According to HSE06@PBE, a nanosheet of MoS2Te2W in Cm (1-layer slab) has an electron affinity of 3.4 eV.
According to RPBE+D3, the As5In6Sb(010) surface in Cm (13.1 Å thin film) has an electron affinity of 4.0 eV.
According to HSEsol, a nanosheet of molybdenum(IV) selenide has an electron affinity of 3.7 eV.
At the PBE+D3 level, the monoclinic gallia(100) surface (12.1 Å thin film) shows an electron affinity of 5.0 eV. In the lab, it shows an electron affinity of 4 eV (single crystal, (100) face, photoemission spectroscopy).
At the LDA level, the (100) surface of Sc3Ga2N5 in C2/m (7.0 Å film) shows an electron affinity of 4.0 eV.
According to PBE+D3(BJ), the (11-20) surface of GaAlP2 in R3m (5.8 Å film) has an electron affinity of 5.0 eV.
According to HSE06, a sheet of WSSe in P-3m1 (3 layers) (remark: doubtful) has an electron affinity of 4.1 eV.
At the PBE level, Va_Ge^0 (site 2 of 2) in a sheet of AsGeSe (24-atom supercell) shows an electron affinity of 4.4 eV.